Computed values

RPBE//rev-vdW-DF2 predicts that the reaction Rh(CH3C(O)CC(CH3)O)(acac)* → Rh(acac)* + CH3C(O)CC(CH3)O* on Al/Rh-terminated RhAl(110) (acac: acetylacetonate) (remark: the barrier may be too low, as DFT didn't follow the whole path) has an activation barrier from the adsorbed reactant of 0.65 eV. scalar-relativistic PBE0 gives an isolated pair of neutral S and Ru atoms (lowest electronic state found, head-on collision, by centre-of-mass energy) (remark: not checked against measurements) a distance of closest approach (at 1000 eV) of 0.544 Å and a distance of closest approach (at 3000 eV) of 0.372 Å. rev-vdW-DF2 gives NH2 adsorbed on Ru(0001) precovered with 1.3 (EtCp) per nm² (1.59 nm² cell) (remark: this method missed its lab check on clean surfaces) a formation energy (against NH3(g) and H2(g)) of -0.63 eV. RPBE//rev-vdW-DF2 gives beta1-PdZn (remark: not checked against measurements; counts from a falsely ferromagnetic state of an element) a harmonic free energy of formation at 200 °C of -0.537 eV/atom, a harmonic free energy of formation at 300 °C of -0.534 eV/atom and a harmonic free energy of formation at 400 °C of -0.531 eV/atom. ωB97M-V/SMD//B3LYP-D4 predicts that the aqueous cleavage of the Ge-O bond of Ge(OH)3-OSiH3 (a cluster model of SiGe's oxide) by acetic acid (microsolvated by 3 extra waters, 1 mol/L etchant, associative route) (remark: this method missed its lab check) has a Gibbs energy of the reactant complex relative to the separated reactants (25 °C) of 20.8 kJ/mol, a Gibbs energy of the first intermediate relative to the separated reactants (adduct, 25 °C) of 38.5 kJ/mol, a Gibbs energy of the second transition state relative to the separated reactants (H transfer, 25 °C) of 53.2 kJ/mol, a Gibbs energy of the second intermediate relative to the separated reactants (adduct, 25 °C) of 48.1 kJ/mol, a Gibbs energy of the third transition state relative to the separated reactants (Ge-O breaks, 25 °C) of 49.7 kJ/mol and a Gibbs energy of the product complex relative to the separated reactants (25 °C) of 35.3 kJ/mol. HSE06 on r2SCAN geometries gives a Zn atom (neighbours O at 1.96, 2.00, 2.01 and 2.07 Å; nearest metal In at 2.95 Å; 2.26 Å from the defect) at an O vacancy holding one H (charge 0; as H on metal; the missing O was bonded to 2 In, 1 Ga and 1 Zn; nearest metals Ga at 2.1 Å, In at 2.2 Å, Zn at 2.3 Å, In at 2.3 Å and Zn at 3.3 Å) in non-crystalline InGaZnO4 (remark: a learned potential made the glass; the structure isn't a minimum in HSE06; it may ionize in a larger cell; this form is never the stable one in HSE06) a net s spin on the atom (in its PAW sphere) of 0.005 electrons, a net p spin on the atom (in its PAW sphere) of 0.007 electrons and a net d spin on the atom (in its PAW sphere) of 0.010 electrons. r2SCAN ΔSCF gives interstitial C next to interstitial H in diamond cubic Si (space group Fd-3m) (charge -1, atom: C with 1 H at 1.10 Å and 3 Si at 1.88 to 1.89 Å, part of the defect) (remark: such values missed their lab check; one k-point can split like atoms by about 0.3 eV) a core-level C 1s binding-energy shift (relative to C on Si's site at charge 0) of -1.47 eV, an initial-state part of the C 1s shift (relative to C on Si's site at charge 0) of -1.91 eV and a final-state (screening) part of the C 1s shift (relative to C on Si's site at charge 0) of 0.44 eV. B3LYP-D4/C-PCM gives the first transition state in the aqueous cleavage of the Si-N bond of Si(NH2)3-NHSi(OH)3 (a cluster model of silicon nitride) by HF with H3O⁺ (3 further explicit waters, etchant at 1 mol/L, its parts already together, associative path; at this point: Si-F forms) a Si-N distance (bond to the leaving group) of 1.682 Å, a magnitude of the imaginary frequency of 72 cm-1, a Si-F distance (forming bond) of 2.637 Å and an angle between the forming bond and the bond to the leaving group of 86 degrees. r2SCAN+rVV10//rev-vdW-DF2 predicts that the conversion of Ti(CH3CH(CH2)CH3)I3* + H* to TiI3* + CH3CH(CH3)CH3* over the Al-terminated (110) surface of Al3Ti (remark: the same calculation in rev-vdW-DF2 missed its lab check; may include the slab's own magnetism; the path may rise further; only an estimate, as no saddle converged) has an activation barrier from the separately adsorbed reactants of 0.84 eV. HSE06 gives a F-on-O substitution neighboring the O vacancy in ferroelectric orthorhombic hafnia (lowest-energy structure taken separately for each charge) (remark: the supercell may bias an open shell's anisotropy; not checked against measurements) a transition level above the valence band top at a hydrostatic volume change of -1.5% (0/-1) of 5.327 eV, a transition level above the valence band top at a hydrostatic volume change of +1.5% (0/-1) of 5.251 eV, a transition level above the valence band top at -2% biaxial strain in the (001) plane (0/-1) of 5.277 eV, a transition level above the valence band top at +2% biaxial strain in the (001) plane (0/-1) of 5.261 eV, a transition level above the valence band top at -1% strain under uniaxial stress along [100] (0/-1) of 5.274 eV and a transition level above the valence band top at +1% strain under uniaxial stress along [100] (0/-1) of 5.299 eV. scalar-relativistic r2SCAN gives a pair of neutral Ar and Co atoms in vacuum (sign convention: + for a positive Co end, state: lowest found) a dipole moment (0.5 Å apart) of -2.67 D, a dipole moment (0.6 Å apart) of 0.08 D, a dipole moment (0.7 Å apart) of -0.35 D, a dipole moment (0.8 Å apart) of 0.07 D, a dipole moment (0.9 Å apart) of 1.35 D and a dipole moment (1 Å apart) of 1.47 D. ωB97X-D3(BJ) predicts that the gas-phase protolysis Ni(acac)2 + HCl → Ni(acac)Cl + Hacac (Hacac: acetylacetone (enol), acac: acetylacetonate) has a Ni-Cl distance (new bond in the first product) of 2.12 Å, a Ni-Cl Mayer bond order (new bond in the first product) of 1.01, a Hirshfeld charge on the Ni in the first product of 0.41 e, a H-O distance (new bond in the second product) of 1.01 Å and a H-O Mayer bond order (new bond in the second product) of 0.86. r2SCAN+rVV10 gives an O vacancy near the interface of SiO2 on Si0.75Ge0.25(001) at the in-plane lattice constant of Si (0.9 Å into the Si0.75Ge0.25 from interface 1, total charge 0, reaction: Si-Si + HF → Si-F + H-Si) (remark: one path at one site in one model; not checked against measurements) a reverse barrier of 2.37 eV. r2SCAN + T-matrix and Boltzmann transport predicts that Li on Al's site in wurtzite AlN (space group P63mc) (charge -2, no free-carrier scattering, 1e20 defects/cm³, averaged over directions) (remark: this method missed its lab check on dopants that give free carriers) has a lattice thermal conductivity at 300 K (with only the defect's mass change) of 285 W/(m K). harmonic transition-state theory on optB88-vdW//rev-vdW-DF2 predicts that the dissociation of Al(Me-amd)I* into Al(Me-amd)* and I* on Al/Sc-terminated Al3Sc(111) (Me-amd: N,N'-dimethylacetamidinate) (remark: the same calculation in rev-vdW-DF2 missed its lab check on barriers) has a log10 of the forward rate constant in s⁻¹ (200 °C) of 10.5, a log10 of the forward rate constant in s⁻¹ (300 °C) of 10.7, a log10 of the forward rate constant in s⁻¹ (400 °C) of 10.9 and a log10 of the backward rate constant in s⁻¹ (300 °C, per site at unit coverages) of 13.1. ωB97M-V//ωB97X-D3(BJ) predicts that gaseous SiMe3(StBu) (name: (tert-butanethiolato)trimethylsilane) (remark: not checked against measurements; spin-contaminated) has an anion vertical detachment energy (the anion is in loosely held pieces) of 3.06 eV. HISS predicts that the Mo interstitial in wurtzite gallium(III) nitride (spin magnetic moments of 3 and 2 μB in charge states +3 and +2, respectively) (remark: such values missed their lab check) has a vertical emission energy if radiative (electron capture at charge +3) of 1.34 eV, a vertical photoionization energy (electron release from charge +2) of 2.87 eV, a vertical emission energy if radiative (hole capture at charge +2) of 1.19 eV and a vertical photoionization energy (hole release from charge +3) of 2.72 eV. When SnTaS2 (P63/mmc) is measured, a = 3.306, c = 17.442 Å (powder X-ray diffraction). r2SCAN gives SnTaS2 (space group P6_3/mmc, #194) a lattice constant a of 3.329 Å and a lattice constant c of 17.517 Å. PBEsol predicts that tetragonal P42/nmc HfO2 with Ce substituting 6.25% of the cations (lattice-matched to the polar phase's (001) plane under -3% biaxial strain, own minimum-energy orientation, cation disorder from a single Hf30Ce2O64 SQS) (remark: not checked against measurements) has a shortest edge of the pseudocubic cell of 4.894 Å, a middle edge of the pseudocubic cell of 5.090 Å and a longest edge of the pseudocubic cell of 5.233 Å. HISS gives Cl on O's site in amorphous In-Zn oxide (In:Zn = 1:2) (at an O site originally bonded to Zn at 1.88 Å, In at 2.03 Å, In at 2.05 Å, Fermi level at the conduction band minimum, against ½Cl2 and ½O2) (remark: a learned potential made the glass; not checked against measurements; one site in one model; the ion has left its site, so it's more like an interstitial near a neutral vacancy; includes a lasting rearrangement of the glass) a formation energy (charge -1) of 2.35 eV. transition-state theory with Eckart tunneling on ωB97M-V//ωB97X-D3(BJ) predicts that the gas-phase reaction SiCl3(CH2CH2CH3) + cyclo[NHSiH2NHSiH2] → SiCl2(CH2CH2CH3)(cyclo[NSiH2NHSiH2]) + HCl (second reactant: a molecular model of a silazane ring of two Si; surface modeled: silicon nitride) (remark: not checked against measurements; a structure keeps a stray imaginary mode; part of the path wasn't followed, so the barrier may be higher) has a log10 of the rate constant in cm³ molecule⁻¹ s⁻¹ (100 °C, high-pressure limit) of -22.7, a log10 of the rate constant in cm³ molecule⁻¹ s⁻¹ (200 °C, high-pressure limit) of -21.3, a log10 of the rate constant in cm³ molecule⁻¹ s⁻¹ (300 °C, high-pressure limit) of -20.4 and a log10 of the rate constant in cm³ molecule⁻¹ s⁻¹ (400 °C, high-pressure limit) of -19.7. RPBE//rev-vdW-DF2 gives the reaction H2* → 2 H* on Mo(110) precovered with 1.7 (CH3)3CN per nm² (1.75 nm² cell) (remark: not checked against measurements) a reaction energy (each species adsorbed separately) of -1.08 eV. r2SCAN on r2SCAN+rVV10 geometries gives a surface Ru atom (bonded to H, 6 Al and 4 Ru, and to C and Ga of the adsorbate; 0.2 Å above the adsorbate-free surface's top heavy atom) beside intact adsorbed GaEt3 on clean RuAl(110) slab (adsorbed at a surface density of 1.00 × 10¹⁴ per cm²) (remark: partly dissociated, with a bond stretched by over 18%; at best metastable, as a reacted form is lower) a Bader charge of Ru (ground state) of -1.58 e and a Bader charge of Ru (with the core hole, counting its charge) of -1.42 e. r2SCAN+rVV10 predicts that a shorted capacitor of wurtzite AlN (0001) between NiO2-ended LaNiO3(001) electrodes (8 cation planes thick, cubic perovskite LaNiO3 strained to fit the film, single domain) (remark: not checked against measurements) has a mean out-of-plane polar cation-anion offset in the bulk of 0.59 Å. r2SCAN+rVV10 predicts that a regular Ga-O bond near the interface of amorphous HfO2 on amorphous InGa3Zn2O8 (2.2 Å into the amorphous InGa3Zn2O8 from interface 1, total charge 0, reaction: Ga-O + HF → Ga-F + H-O) (remark: one path at one site in one model; the bonds that change differ from those named; an end point may not be fully relaxed; more than one step, with one saddle converged; not checked against measurements) has an energy of the transition state relative to the neutral site alone and HF in the gas of 0.31 eV. CCSD(T)//ωB97X-D3(BJ) gives loss of neutral BCl2 on electron ionization of gaseous BCl2(OSiH3) to leave a rearranged SiH3O⁺ cation and 2 free electrons (remark: not checked against measurements) a thermochemical threshold energy at 0 K of 12.60 eV. rev-vdW-DF2 gives CH2CHCH2NC adsorbed on Ni-terminated δ-Ni2Si(100) (axes b < a < c) a net Bader charge on the adsorbate of -0.23 e, a work function change on adsorption (one adsorbate per 1.05 nm²) of -0.57 eV and a highest harmonic wavenumber of the adsorbate of 3118 cm-1. HSE06 gives RhBi3 (space group Pnma, #62) (r2SCAN cell and atomic positions, with c > a > b) (remark: without dispersion, so weakly bound layers or chains may lie too far apart) a mean Fermi velocity of 5.79 ×10⁵ m/s. CCSD(T)//ωB97X-D3(BJ) predicts that the dissociative (e,2e) reaction of gas-phase SiFI leading to neutral SiF and the I⁺ ion (remark: not checked against measurements) has a thermochemical threshold energy at 0 K of 13.28 eV. TASK gives interstitial H near the interface of nitrided SiO2 on 4H-SiC(11-20) (host a-SiO2, depth from interface 2: 3.8 Å, bonded neighbors: 1 N at q = +1, 1 Si at q = -1) (remark: one site in one model; its depth differs with its charge; the same calculation in HSE06 missed its lab check) an effective correlation energy U (charge 0) of -2.93 eV. r2SCAN (VASP) predicts that Sn on Ga's site at the antiphase boundary on (110) in GaSb (space group F-43m) (charge +1, relative to its site in the bulk) (remark: not checked against measurements) has a site energy (1.0 Å from the fault's middle, beside 1 Ga and 3 Sb) of -0.184 eV, a site energy (3.3 Å from the fault's middle, beside 4 Sb) of 0.015 eV and a site energy (5.4 Å from the fault's middle, beside 4 Sb) of -0.004 eV. ωB97M-V//ωB97X-D3(BJ) gives the gas-phase dissociation Sn(O)Me2⁻ → Sn(O)Me⁻ + CH3 (remark: not checked against measurements) a dissociation energy at 0 K of 1.32 eV.